DFT-PBE predicts that Cu substituting for Ni in NiSbS (P213) (1 in 8) has an a of 5.983 Å, an average distance from the dopant site to its 6 nearest neighbors of 2.553 Å and a lattice volume change on a per-atom basis of 1.325 %.
DFT (LDA) predicts that Mn substituting for Cr in WMo2CrN4 (P-3m1) (1 in 4) (remark: doubtful) has an a of 2.799 Å, a unit-cell edge length c of 10.95 Å, an average distance from the dopant site to its 6 nearest neighbors of 2.042 Å and a lattice volume change on a per-atom basis of -0.133 %.
DFT-PBEsol gives monoclinic Mg3Zn5S4Se4 (Pm) an a of 9.453 Å, a cell parameter along the b axis of 3.955 Å and a unit-cell edge length c of 9.455 Å.
DFT-PBEsol predicts that a W substitutional on Cr (W(Cr)) in cubic Ti3CrN4 (Pm-3m) (1/4 substitution) has an a of 4.191 Å, an average distance from the dopant site to its 6 nearest neighbors of 2.143 Å and a lattice volume change on a per-atom basis of 1.056 %.
PBE+D3(BJ) predicts that a Pb substitutional on Bi (Pb(Bi)) in demicheleite-(Br) (BiSBr) (Pnma) (1/8 substitution) has an a of 8.211 Å, a cell parameter along the b axis of 4.075 Å, a unit-cell edge length c of 9.581 Å, an average distance from the dopant site to its 5 nearest neighbors of 2.906 Å and a lattice volume change on a per-atom basis of -0.327 %.
DFT-PBE gives a Ca substitutional on Sr (Ca(Sr)) in orthorhombic SrIn2 (Cmcm) (1/8 substitution) an a of 5.077 Å, a cell parameter along the b axis of 8.796 Å, a unit-cell edge length c of 8.086 Å, an average distance from the dopant site to its 14 nearest neighbors of 3.618 Å and a lattice volume change on a per-atom basis of -1.096 %.
DFT-PBE predicts that an Ag substitutional on Mg (Ag(Mg)) in rhombohedral MgZnGe2O6 (R3) (1/4 substitution) has an a of 5.052 Å, a unit-cell edge length c of 14.19 Å, an average distance from the dopant site to its 6 nearest neighbors of 2.265 Å and a lattice volume change on a per-atom basis of 2.255 %.
DFT-PBEsol predicts that hexagonal IrCo3 (P-6m2) has an a of 2.581 Å and a unit-cell edge length c of 8.045 Å.
DFT-PBEsol gives tetragonal Nb4CoSi (P4/mcc) an a of 6.131 Å, a unit-cell edge length c of 4.965 Å, a mass density of 8.162 g/cm3, an average nearest-neighbour interatomic distance of 2.538 Å and a smallest interatomic separation of 2.483 Å.
DFT-PBE predicts that MnP-type PtGe has an a of 5.822 Å, a cell parameter along the b axis of 3.744 Å, a unit-cell edge length c of 6.182 Å, a mass density of 13.20 g/cm3, an average nearest-neighbour interatomic distance of 2.510 Å and a smallest interatomic separation of 2.510 Å. In experiments on PtGe (Pnma), a = 5.732, b = 3.701, c = 6.088 Å (diffraction, on the paper's own axes).
DFT-PBE predicts that cubic CuSe2 (Pa-3) has an a of 6.176 Å, a mass density of 6.246 g/cm3, an average nearest-neighbour interatomic distance of 2.442 Å and a smallest interatomic separation of 2.367 Å. As measured, CuSe2 (Pa-3) has a = 6.123 Å.
DFT-PBE gives a Pb substitutional on Al (Pb(Al)) in tetragonal Al2SbAs (P-4m2) (1/16 substitution) an a of 4.267 Å, a unit-cell edge length c of 6.029 Å, an average distance from the dopant site to its 4 nearest neighbors of 2.885 Å and a lattice volume change on a per-atom basis of 2.471 %.